Compound & Space group & lab value & Functional & Bulk modulus [GPa] \\
\hline
Fe$_2$Mn$_3$Si$_3$ & P6$_3$/mcm, #193 & - & r2SCAN & 161 \\
Sc3Zr & Pmmn & - & r2SCAN & 65 \\
AgCa$_2$O$_3$ & C2/m, #12 & - & r2SCAN & 108 \\
ZrTaS4 & C2/m & - & r2SCAN+rVV10 & 44 \\
Hg$_3$Te$_2$Br$_2$ & I2$_1$3, #199 & - & r2SCAN+rVV10 & 23 \\
Sr3Zn2Ge2 & C2/m & - & r2SCAN & 39 \\
cristobalite-like germanium(IV) selenide & I-42d, #122 & - & r2SCAN+rVV10 & 23 \\
CdZr$_2$ & I4/mmm, #139 & - & r2SCAN & 85 \\
Al$_2$RuZr & P4/mmm, #123 & - & r2SCAN & 147 \\
Sc$_8$CSe$_3$S$_4$ & R-3m, #166 & - & r2SCAN & 101 \\
La6Sb3As2Te & C2/m & - & r2SCAN+rVV10 & 63 \\
cubic rubidium lead trifluoride & - & - & r2SCAN & 45 \\
ZrLaS$_3$ & Cmcm, #63 & - & r2SCAN & 91 \\
InCrAsO6 & P42nm & - & r2SCAN+U & 220 \\
chalcopyrite magnesium silicon nitride & I-42d, #122 & MgSiN2 (Pna21): bulk modulus 184 GPa (powder) & r2SCAN & 188 \\
Pt$_4$Ca$_3$As$_4$ & Pmmm, #47 & - & r2SCAN & 99 \\